Crystal & Symmetry & Case & Functional & Result & lab value \\
\hline
monoclinic intermetallic Fe$_9$CoPtPd & Pm, #6 & [001] axis strained uniaxially by -0.8% & PBEsol & cell parameter a 5.008 Å; lattice parameter b 4.044 Å; lattice parameter c 7.087 Å; mass density 9.987 g/cm^3; avg. NN distance r$_{NN}$ 2.453 Å; smallest first-neighbour distance of palladium 2.470 Å & - \\
hexagonal Ba$_3$Cr$_2$TeO$_9$ & P6$_3$mc, #186 & - & PBE+U & cell parameter a 5.809 Å; lattice parameter c 14.37 Å & - \\
rhombohedral Ba$_2$Au$_3$Sb$_3$O$_8$ & R32, #155 & P = 5 GPa & PBE & cell parameter a 8.937 Å; lattice parameter c 11.02 Å; mass density 8.881 g/cm^3; avg. NN distance r$_{NN}$ 2.270 Å; maximum distance from Sb to its first-shell neighbors 2.265 Å; relative volume variation -4.652 % & - \\
hexagonal Al$_2$SeS & P-6m2, #187 & biaxially strained by +3% in the (0001) plane & PBE+D3(BJ) & cell parameter a 3.745 Å; lattice parameter c 15.72 Å; mass density 2.869 g/cm^3; avg. NN distance r$_{NN}$ 2.413 Å; smallest first-neighbour distance of sulfur 2.370 Å; maximum distance from S to its first-shell neighbors 2.370 Å & - \\
rocksalt scandium monoselenide & - & - & PBEsol & cell parameter a 5.402 Å; mass density 5.221 g/cm^3; avg. NN distance r$_{NN}$ 2.701 Å & a = 5.437 Å (diffraction) \\
trigonal Co₂DyAs₂ & P3₂21 & - & PBE & cell parameter a 6.601 Å; lattice parameter c 6.860 Å & - \\
tetragonal intermetallic W$_6$RuPt & P4/mmm, #123 & - & PBEsol & cell parameter a 3.940 Å; lattice parameter c 7.886 Å; mass density 18.98 g/cm^3; avg. NN distance r$_{NN}$ 2.780 Å & - \\
MAX-phase Ti$_2$CGe & - & [0001] axis strained uniaxially by +1% & r²SCAN & cell parameter a 3.080 Å; lattice parameter c 13.04 Å; mass density 5.593 g/cm^3; avg. NN distance r$_{NN}$ 2.281 Å; smallest first-neighbour distance of carbon 2.125 Å; maximum distance from C to its first-shell neighbors 2.125 Å & unstrained Ti2CGe (P63/mmc): a = 3.078, c = 12.934 Å (298 K), density = 5.68 g/cm³ (theoretical density from lattice parameters) \\
B2 AgZn & - & [111] axis strained uniaxially by +0.5% & PBE & cell parameter a 3.186 Å; mass density 8.897 g/cm^3; avg. NN distance r$_{NN}$ 2.755 Å; smallest first-neighbour distance of silver 2.755 Å; maximum distance from Ag to its first-shell neighbors 2.771 Å; average lateral strain -0.151 % & unstrained AgZn (CsCl type (B2), Pm-3m): a = 3.162 Å \\
hexagonal TlGaSeTe & P-6m2, #187 & [1-100] axis strained uniaxially by -1.5% & PBE+D3(BJ) & cell parameter a 4.054 Å; lattice parameter c 16.55 Å; mass density 6.717 g/cm^3; avg. NN distance r$_{NN}$ 2.682 Å; smallest first-neighbour distance of selenium 2.556 Å; maximum distance from Se to its first-shell neighbors 2.574 Å & - \\
orthorhombic TiGeO$_4$ & Cmmm, #65 & biaxially strained by +0.8% in the (001) plane & PBE & cell parameter a 6.530 Å; lattice parameter b 6.557 Å; lattice parameter c 2.907 Å; mass density 4.923 g/cm^3; avg. NN distance r$_{NN}$ 1.929 Å; smallest first-neighbour distance of titanium 1.944 Å & - \\
TaPt2Se6 & P-3m1 & - & rev-vdW-DF2 & cell parameter a 3.672 Å; lattice parameter c 16.84 Å; mass density 8.821 g/cm^3; avg. NN distance r$_{NN}$ 2.557 Å & - \\